Calculated properties

trigonal Te (P3121) / DFT (PBE) / average volume per atom 35.1 A^3/atom; vs experiment: volume 33.77 Å³/atom (diffraction)
HfGeSi4N8 (I-4) / DFT (PBEsol) / average volume per atom 10.7 A^3/atom
TiV2 (Fd-3m), +0.75% uniaxial strain along [111] / MEAM (force field) / average volume per atom 15.0 A^3/atom
gamma-trisilicon tetranitride (Fd-3m) / DFT (PBEsol) / average volume per atom 8.3 A^3/atom; vs experiment: Si3N4 (P63/m): volume 10.39 Å³/atom (150 K, diffraction)
NbW2ReS8 (Pmm2), -2.4% biaxial strain in the (010) plane / rev-vdW-DF2 / average volume per atom 17.1 A^3/atom
B31 nickel monosilicide / DFT-LDA / average volume per atom 11.5 A^3/atom; vs experiment: volume 12.10 Å³/atom (diffraction)
NiFe (P-6m2) / PET-OMat-S (machine-learned potential) / average volume per atom 11.2 A^3/atom; vs experiment: NiFe (P4/mmm): volume 11.49 Å³/atom (diffraction)
GaAl2Sb3 (Imm2), +1% [010] uniaxial strain / MACE-MPA-0 (machine-learned potential) / average volume per atom 30.0 A^3/atom